CsLaP$_{4}$O$_{12}$ (P2$_{1}$, No. 4), r2SCAN-optimized structure by PBE0 -> calculated smallest direct gap 7.94 eV
BaMnF$_{4}$ (Cmc2$_{1}$, No. 36) by revTPSS -> calculated bandgap energy 2.84 eV
millerite (NiS) (R3m) by revPBE -> atomic volume 14.2 Å^3/atom [expt.: volume = 14.02 Å³/atom (diffraction)]
vacancy-ordered double perovskite Cs$_{2}$SnBr$_{6}$ by LAK -> ΔH$_{f}$ -1.41 eV/atom
Cu3SbSe3 (Pnma), on the r2SCAN structure by r2SCANh -> calculated bandgap energy 1.26 eV [expt.: optical gap = 0.95 eV (roughly, from a Tauc plot for an indirect gap, at room temperature, by optical absorption, on a powder)]
W18O49 (P2/m) by BLYP -> spin magnetic moment of W 0.00 μ_B
FeCr2O4 (Fd-3m) by AM05 -> spin magnetic moment of Fe 3.03 μ_B, spin magnetic moment of Cr 2.29 μ_B
RbSc(SeO$_{3}$)$_{2}$ (P6$_{3}$mc, No. 186) by revPBE+D3 -> a-axis length 5.668 angstrom, lattice constant c 12.192 angstrom [expt.: a = 5.593, c = 12.233 Å (298 K, diffraction)]
tetragonal scheelite BiVO$_{4}$ by HSE06+D3 -> ΔH$_{f}$ -1.95 eV/atom
zircon LuVO$_{4}$, r2SCAN-optimized structure by DD-r2SCANH with spin-orbit coupling -> calculated smallest direct gap 5.45 eV [expt.: band gap = 3.79 eV (normal-incidence reflectance maximum)]
Zn$_{3}$P$_{2}$S$_{8}$ (P-4n2, No. 118) by PBE+D3 -> atomic volume 20.8 Å^3/atom [expt.: volume = 21.31 Å³/atom (diffraction)]
TbFeO3 (Pnma) by revPBE (remark: in its own antiferromagnetic order; 4f moments left out) -> net magnetization 0.00 Bohr magnetons per atom
Sr$_{2}$(VO)$_{3}$(SeO$_{3}$)$_{5}$ (Pnma, No. 62), geometry optimized at the r²SCAN+U level by CAM-B3LYP -> calculated bandgap energy 7.48 eV
CeRhIn$_{5}$ (P4/mmm, No. 123) by BLYP -> spin magnetic moment of Ce 0.91 μ_B [expt.: ordered moment = 0.8 μB (for Ce, incommensurate helix, moments in a-b plane)]
L12 LuPt3 (Pm-3m) by revPBE -> a-axis length 4.106 angstrom [expt.: a = 4.027 Å (X-ray powder diffraction)]
HfAu$_{2}$ (I4/mmm, No. 139) by DFT (PBEsol) -> ΔH$_{f}$ -0.61 eV/atom